- Sc5As4Se in No. 12, Bi substituting for As (site 2 of 2), 1 of 12 replaced: DFT (r2SCAN) unit-cell parameter a 6.744 Å, b-axis length 19.48 Å, c-axis lattice parameter 3.896 Å, mean distance between the dopant and its 6 nearest neighbours 2.873 Å, atomic volume change ΔΩ/Ω_0 2.042 %
- ordered ZnSn0.5Ge0.5P2 in No. 82: DFT (r2SCAN) unit-cell parameter a 5.547 Å, c-axis lattice parameter 11.04 Å
- LaAgCuGe2 in No. 119: DFT (r2SCAN) unit-cell parameter a 4.299 Å, c-axis lattice parameter 10.59 Å, D_calc 7.727 g/cm3, average nearest-neighbour interatomic distance 2.681 Å, minimum interatomic distance 2.492 Å
- Nb2AlC MAX phase in No. 194, Mg substituting for Al, 1 of 8 replaced: DFT (r2SCAN) unit-cell parameter a 3.106 Å, c-axis lattice parameter 14.06 Å, mean distance between the dopant and its 12 nearest neighbours 3.018 Å, atomic volume change ΔΩ/Ω_0 0.866 %
- H2MnOCl2 in No. 62: hybrid DFT (HSE06) unit-cell parameter a 9.069 Å, b-axis length 3.733 Å, c-axis lattice parameter 11.72 Å, D_calc 2.408 g/cm3, average nearest-neighbour interatomic distance 1.648 Å, minimum interatomic distance 0.968 Å; vs measured: a = 9.034, b = 3.688, c = 11.539 Å (298 K, diffraction, on the paper's own axes)
- ZrPtGe in P63mc, Ga substituting for Ge, 1 in 12: DFT (r2SCAN) unit-cell parameter a 4.292 Å, c-axis lattice parameter 6.758 Å, mean distance between the dopant and its 10 nearest neighbours 2.833 Å, atomic volume change ΔΩ/Ω_0 -0.057 %
- LuSeO3F in P21/m, H substituting for O (3-fold site), 1 in 12: hybrid DFT (HSE06) unit-cell parameter a 4.325 Å, b-axis length 6.899 Å, c-axis lattice parameter 6.507 Å, d_avg (doped site to nearest atom) 2.148 Å, atomic volume change ΔΩ/Ω_0 -0.220 %
- 4H-ZnS in P63mc, Sb substituting for Zn (site 2 of 2), 6.25% Sb: DFT (r2SCAN) unit-cell parameter a 3.824 Å, c-axis lattice parameter 12.75 Å, mean distance between the dopant and its 4 nearest neighbours 2.694 Å, atomic volume change ΔΩ/Ω_0 3.196 %
- Mg5ZnO6 in No. 155, N substituting for O (site 1 of 3), 1 of 24 replaced: DFT (r2SCAN) unit-cell parameter a 6.031 Å, c-axis lattice parameter 12.70 Å, mean distance between the dopant and its 5 nearest neighbours 2.098 Å, atomic volume change ΔΩ/Ω_0 0.606 %
- Ga2Al3P3Sb2 in Cm, Sn substituting for Sb (site 2 of 2), 1 in 6: DFT (r2SCAN) unit-cell parameter a 13.54 Å, b-axis length 3.990 Å, c-axis lattice parameter 9.991 Å, mean distance between the dopant and its 4 nearest neighbours 2.619 Å, atomic volume change ΔΩ/Ω_0 -0.172 %
- Zr3GeN2 in No. 194: DFT (r2SCAN) unit-cell parameter a 3.233 Å, c-axis lattice parameter 19.22 Å
- stannite Ag2CdSnS4, Bi substituting for Sn, 1 of 4 replaced: DFT (r2SCAN) unit-cell parameter a 5.770 Å, c-axis lattice parameter 11.97 Å, mean distance between the dopant and its 4 nearest neighbours 2.610 Å, atomic volume change ΔΩ/Ω_0 1.305 %
- Mg5SbZn3S9 in No. 1, close dopant pair: hybrid DFT (HSE06) unit-cell parameter a 9.127 Å, b-axis length 8.873 Å, c-axis lattice parameter 11.16 Å, minimum distance between the two antimony atoms 2.937 Å
- ordered In0.75Al0.25P in No. 121, Ga substituting for In (site 1 of 2), 1 of 12 replaced: DFT (r2SCAN) unit-cell parameter a 5.769 Å, c-axis lattice parameter 11.49 Å, mean distance between the dopant and its 4 nearest neighbours 2.396 Å, atomic volume change ΔΩ/Ω_0 -1.444 %
- Ba4PtO6 in No. 167, Fe substituting for Pt, 1 of 4 replaced: DFT (r2SCAN) unit-cell parameter a 10.22 Å, c-axis lattice parameter 12.71 Å, mean distance between the dopant and its 6 nearest neighbours 2.016 Å, atomic volume change ΔΩ/Ω_0 -0.362 %
- SnSi3 in P3m1, Al substituting for Sn (site 2 of 2), 1 in 8: DFT (r2SCAN) unit-cell parameter a 3.999 Å, c-axis lattice parameter 13.40 Å, mean distance between the dopant and its 4 nearest neighbours 2.425 Å, atomic volume change ΔΩ/Ω_0 -1.328 %